Q: What does PET-OMat-S (machine-learned potential) give for SmCsSe2 (#166)?
A: The Voigt–Reuss–Hill shear modulus is 20.03 GPa, the E_VRH is 49.98 GPa, the elastic stiffness coefficient c11 is 61.90 GPa, the elastic stiffness coefficient c12 is 17.10 GPa, the elastic stiffness coefficient c13 is 19.41 GPa and the elastic stiffness coefficient c33 is 61.49 GPa.

Experiment gives SnO2 (P42/mnm) a volume of 11.91 Å³/atom (diffraction).
Task: estimate the DFT (PBEsol) result for SnO2 (tin dioxide) (#61).
Answer: atomic volume 12.8 Å3/atom

In the lab, unstrained MgF2 (P42/mnm) shows a band gap of 12.0 eV.
Task: estimate the HSE06@PBE result for rutile magnesium fluoride (#136) (-3% biaxial strain in the (001) plane).
Answer: calculated smallest valence-to-conduction band gap at the same k-point 9.649 eV

Q: What does DFT (PBEsol) give for FeTi2Si2 (Immm)?
A: The bulk modulus is 182 GPa.